Simulation summary

Y₂Ni₄Ge₃Si (P-4m2), Au_Ni defect (site 2 of 3), 1 of 16 replaced / r2SCAN meta-GGA / energy of substitution 0.4 eV
TiMnCoGe (F-43m), (110) face, slab thickness = 4.1 Å / rev-vdW-DF2 (remark: doubtful) / work function Φ 4.4 eV
ScInO₃ (R3), P_O defect (site 2 of 2), 1 of 24 replaced / SCAN+rVV10 / calculated largest Eg near the Fermi energy 1.032 eV / calculated E_LUMO − E_HOMO 0.823 eV
Au₃Al (Fmmm) / optPBE-vdW / calculated VBM–CBM gap 0.0 eV
chalcopyrite CuInS₂ (I-42d), As_In defect, 1 of 8 replaced / r2SCAN+D3(BJ) / energy of substitution 2.6 eV
Sr₂MgZn (P4/mmm) / DFT (PBEsol) / bulk modulus K 24 GPa
CaSnO3 (Cmcm), (110) surface, 6.0 Å film / DFT-LDA / IP 5.3 eV; vs lab value: CaSnO3 (Pnma): ionisation energy = 8.207 eV (film, 17 nm, in situ UPS)
2H-YCuO₂ (P6₃/mmc), Ti_Y defect, 1 of 8 replaced / r2SCAN meta-GGA / length of lattice vector a 3.480 angstrom / ⟨d⟩ from the doped site to its 6 NNs 2.122 angstrom / ΔV/V (per-atom volumes) -2.962 %
Rh₄Zn₃Sb (I4/mmm) / MS1 / density of states N(E) averaged over approximately EF ± 0.4 eV 0.256 states/eV per atom
Ba₂GaSnAs (P2₁/m), (100) face, slab thickness = 22.6 Å / HSE12s+SOC / calculated lowest direct bandgap 0.528 eV
Mn₂FeNi (I-4m2) / DFT (PBEsol) (remark: doubtful) / bulk modulus K 182 GPa
PtAg₃Zn₄ (P4/mmm), (110) face, slab thickness = 6.1 Å / r2SCAN meta-GGA (remark: doubtful) / density of states N(E) averaged over approximately EF ± 0.2 eV 0.415 states/eV per atom